Calculated properties

Task: estimate the SCAN result for hcp Hf [#194].
Answer: density of states within about 0.4 eV of the Fermi energy 0.811 states/eV per atom

Task: estimate the rev-vdW-DF2 result for a 2D sheet of 2H-MoTe2 [#194] (layer count 3).
Answer: average nearest-neighbor distance 2.730 Å, vertical distance between the top and bottom atoms 17.70 Å and average spacing between neighboring layers 7.035 Å

Task: estimate the PBE result for cubic Na3SbSe4(001) surface (18.5 Å slab) (remark: doubtful: it includes the strain energy of another functional's geometry).
Answer: surface energy σ 0.16 J/m²

Task: estimate the LDA result for SeS(001) surface [#123] (11.0 Å slab).
Answer: WF 5.40 eV

Task: estimate the r²SCAN result for a 2D sheet of SnMgTiTe4.
Answer: density of states within about 0.4 eV of the Fermi energy 0.445 states/eV per atom, spin polarisation near the Fermi level 51.06 % and largest local spin magnetic moment μ_spin 0.571 μ_B

Task: estimate the PBE+D3(BJ) result for Re3Te2Se2Br [P-1].
Answer: V/N 24.8 Å³/atom

Task: estimate the PET-MAD-S 1.6 (machine-learned potential) result for Hf6ZrC7 [#166].
Answer: second-order elastic constant C44 184.6 GPa and Hill-averaged Poisson ratio 0.186

Task: estimate the PET-MAD-S 1.6 (machine-learned potential) result for substitutional P on the S site (next to 1 Nb and 2 W) in Nb2WMoS8 [#25] (1/16 substitution) (remark: doubtful: it includes the strain energy of another functional's geometry).
Answer: ΔE_sub 1.80 eV

Task: estimate the r²SCAN result for a neutral Sn-site vacancy in Ni4Al3Sn [#229] (32 atoms per supercell).
Answer: density of states within about 0.4 eV of the Fermi energy 0.445 states/eV per atom

Q: What does PBEsol give for PtGeSe(100) surface [#29] (6.0 Å slab)?
A: The surface energy σ is 0.70 J/m².

Q: What does r²SCAN give for Ag2CdHgAs2S6 [#1]?
A: The average electron effective mass is 0.52 m0.

Q: What does PBEsol give for Fe(111) surface [#225] (11.8 Å slab) (remark: doubtful)?
A: The average nearest-neighbor distance is 2.362 Å, the film thickness t from the outermost nuclear positions is 9.695 Å and the minimum atomic pair distance r_min is 2.340 Å.

Q: What does PBE+D3(BJ) give for substitutional S on the Cl site in ZrPCl [#156] ((0001)-oriented, in-plane biaxial strain of +2.4%, 1 of 9 sites doped)?
A: The ΔE_sub is 1.30 eV.

Measurements on HfSiO4 (I41/amd) find a formation enthalpy of -2050 kJ/mol (powder, 298 K, drop solution calorimetry).
Task: estimate the PBE result for HfSiO4 [#65].
Answer: E_f -2.89 eV atom⁻¹

Task: estimate the PBE result for substitutional Li on the Mn site in Mn2Co4TlGa [#166] (1/8 substitution).
Answer: net magnetic moment of the simulation cell (spin only) 31.53 μ_B and largest local spin magnetic moment μ_spin 2.807 μ_B

Experimentally, Ag (P63/mmc) has a volume of 18.04 Å³/atom (diffraction).
Task: estimate the PBEsol result for 4H hexagonal Ag.
Answer: V/N 16.7 Å³/atom

Task: estimate the r²SCAN result for substitutional Re in Mo (1/32 substitution).
Answer: density of states within about 0.4 eV of the Fermi energy 0.626 states/eV per atom

Q: What does rev-vdW-DF2 give for a 2D sheet of SiP [#12] (1-layer-thick film)?
A: The ionization potential (IP) is 6.11 eV.

When CeTe (Fm-3m) is measured, the ordered moment is 0.3 μB (for Ce).
Q: What does PBE give for rock-salt CeTe?
A: The density of states within about 0.2 eV of the Fermi energy is 3.665 states/eV per atom, the avg. Fermi velocity vF is 1.050 10⁵ m/s, the spin polarisation near the Fermi level is 74.93 % and the largest local spin magnetic moment μ_spin is 0.807 μ_B.

Task: estimate the PBE result for Ga2NAs [#156].
Answer: V/N 17.4 Å³/atom

Task: estimate the PBE+D3(BJ) result for substitutional Al on the Zn site in Mg3Zn2O5 [#166] (1/8 substitution) (remark: doubtful: it includes the strain energy of another functional's geometry).
Answer: ΔE_sub -1.36 eV

Task: estimate the PBEsol result for YRu2Si2 [I4/mmm].
Answer: V/N 16.3 Å³/atom

Q: What does MACE-MPA-0 (machine-learned potential) give for AlInN2(110) surface [#123] (4.4 Å slab)?
A: The surface energy σ is 0.60 J/m².

Q: What does revPBE give for BeZnSnGeP4(100) surface [#82] (10.8 Å slab) (remark: doubtful: it includes the strain energy of another functional's geometry)?
A: The surface energy σ is 0.91 J/m².

Task: estimate the PBE+D3(BJ) result for a 2D sheet of HfPtS2Se2 [#6] (layer count 2).
Answer: theoretical direct band gap 0.551 eV

In the lab, Si2N2O (Cmc21) shows a volume of 11.70 Å³/atom (diffraction).
Task: estimate the PET-OMat-S (machine-learned potential) result for Si2N2O [Cmc21].
Answer: V/N 12.2 Å³/atom

Q: What does r²SCAN give for Bi4O4IBr3 [#6]?
A: The static dielectric constant κ is 26.9.

Q: What does PBE give for Na2Au(100) surface [#140] (14.8 Å slab)?
A: The WF is 2.53 eV.

Q: What does r2SCAN0 give for Pb4S2SeTe(11-20) surface [#160] (4.4 Å slab)?
A: The theoretical bandgap is 2.98 eV.

Task: estimate the PBEsol result for MnAu2Al(110) surface [#225] (4.4 Å slab).
Answer: average nearest-neighbor distance 2.695 Å, film thickness t from the outermost nuclear positions 2.300 Å and minimum atomic pair distance r_min 2.674 Å

In the lab, SrTe (Fm-3m) shows an electron affinity of 2.4 eV (temperature dependence of conductivity and thermionic emission).
Q: What does RPBE give for the (110) surface of rock-salt SrTe [Fm-3m] (11.9 Å film)?
A: The electron affinity (EA) is 2.44 eV.

Q: What does PBEsol give for CSi7 [P-4m2]?
A: The density of states within about 0.4 eV of the Fermi energy is 0.091 states/eV per atom.